Computed values

Crystal; Symmetry; Functional; Remark; Result; measured
NaLiGeS₃; Cc, #9; r2SCAN+rVV10; -; magnetic moment 0.00 μB per atom; -
CsAlSiO₄; P6₃, #173; r2SCAN+rVV10; -; "density 3.74 g/cm³; energy above competing phases 22 meV/atom; cohesive energy 6.02 eV/atom"; -
lutetium oxyhydroxide (LuO(OH)); P2₁/c, #14; HSE06; -; volume 10.3 Å³ per atom; -
Ba₄NI₂Cl₃; C2, #5; r2SCAN+rVV10; -; formation energy -2.17 eV per atom; -
cobalt chloride (CoCl₂); P4₂/nmc, #137; r2SCAN+rVV10; -; volume 23.1 Å³ per atom; CoCl2 (R-3m): volume = 21.09 Å³/atom (diffraction)
Ca; Im-3m; r2SCAN, from the Fermi surface; -; mean plasma frequency 4.79 eV; -
Pt2Te3; P-3m1; optB86b-vdW; -; volume 28.4 Å³ per atom; Pt2Te3 (R-3m): volume = 23.54 Å³/atom (diffraction)
VRhPd₂; Cmcm, #63; r2SCAN; -; formation energy -0.27 eV per atom; -
Ti₄Ta₅Ru₉; P3̄m1, #164; PBE; -; volume 15.4 Å³ per atom; -
Pb2P2Se6; P-31c; r2SCAN+rVV10; -; magnetic moment 0.00 μB per atom; -
cesium hexafluorotantalate (CsTaF₆); R3̄, #148; PBE0; -; "calculated least direct gap 9.53 eV; density 4.38 g/cm³; energy above competing phases -71 meV/atom"; -
RbTiSe₂; C2/c, #15; r2SCAN; the magnetic order is undecided; magnetic moment 0.25 μB per atom; -